First-principles data

We ran PET-OMAD-S (machine-learned potential) on InAlBi2 (P3m1) and found that its bulk modulus is 38 GPa.
When rhombohedral CuNiCo₃ (R3m) is calculated with SevenNet-0 (machine-learned potential), the bulk modulus is 218 GPa.
When trigonal Hg₃STe₂ (P3m1) is calculated with PET-OMat-S (machine-learned potential), the bulk modulus is 36 GPa.
When InSb is calculated with PET-OMAD-S (machine-learned potential), the bulk modulus is 49 GPa. When InSb (F-43m) is measured, the bulk modulus is 47 GPa (zincblende).
We ran PET-MAD-S 1.6 (machine-learned potential) on orthorhombic MoVSi₂ (Pmmm) and found that its bulk modulus is 179 GPa.
We ran MACE-MPA-0 (machine-learned potential) on tetragonal Pt₇Co₂Fe₃ (P4̄m2) and found that its bulk modulus is 239 GPa.
When rhombohedral HfSiC₂ (R3m) is calculated with PET-OMat-S (machine-learned potential), the bulk modulus is 159 GPa.
We ran SevenNet-0 (machine-learned potential) on In4AlAs5 (I-4) and found that its bulk modulus is 46 GPa.
When cubic TlCl (Fm3̄m) is calculated with DFT-LDA, the bulk modulus is 30 GPa. Experiment gives TlCl (Pm-3m) a bulk modulus of 23.6 GPa.
When trigonal MoWS₄ (P3̄m1) is calculated with GFN1-xTB (tight binding) (remark: doubtful: it relaxed to a cell whose proportions differ from the given one's by over 8%), the bulk modulus is 59 GPa.
We ran PBE+D3(BJ) on cubic Cs₃As (Fm3̄m) (under an applied pressure of 2 GPa) and found that its bulk modulus is 22 GPa.
When tetragonal NbAs (I4₁md) is calculated with CHGNet 0.3.0 (machine-learned potential), the bulk modulus is 161 GPa. When NbAs (I41md) is measured, the bulk modulus is 180 GPa (tetragonal, high-pressure XRD).
We ran PET-MAD-S 1.6+D3(BJ) (machine-learned potential) on ZrSi3O8 (P2/m) and found that its bulk modulus is 271 GPa.
We ran PET-OMat-S (machine-learned potential) on hexagonal NiCu₁₁ (P6̄m2) and found that its bulk modulus is 148 GPa.
We ran GGA-PBE on LaTi2TaO8 (I-4m2) and found that its bulk modulus is 169 GPa.
When monoclinic GaAl₂In₃Sb₃As₃ (Cm) is calculated with PET-MAD-S 1.6 (machine-learned potential), the bulk modulus is 51 GPa.
We ran SevenNet-0 (machine-learned potential) on BaCaHf2O6 (Fm-3m) and found that its bulk modulus is 166 GPa.
We ran PET-OMAD-S (machine-learned potential) on rhombohedral MgSnSeTe (R3m) and found that its bulk modulus is 47 GPa.
When trigonal Be₂MgAs₂ (P3̄m1) is calculated with PBEsol+D3, the bulk modulus is 69 GPa.
When SiC7 (P-43m) is calculated with GFN1-xTB (tight binding), the bulk modulus is 393 GPa.
When AlAs is calculated with optB86b-vdW, the bulk modulus is 70 GPa. In experiments on it, the bulk modulus is 74 GPa (zincblende).
We ran PET-OMat-S (machine-learned potential) on rhombohedral GaIn₂BSb₄ (R3m) and found that its bulk modulus is 45 GPa.
We ran GGA-PBEsol on hexagonal Cu₂ThH₂ (P6/mmm) and found that its bulk modulus is 128 GPa.
We ran SevenNet-0 (machine-learned potential) on purple plague (Al₂Au) and found that its bulk modulus is 107 GPa.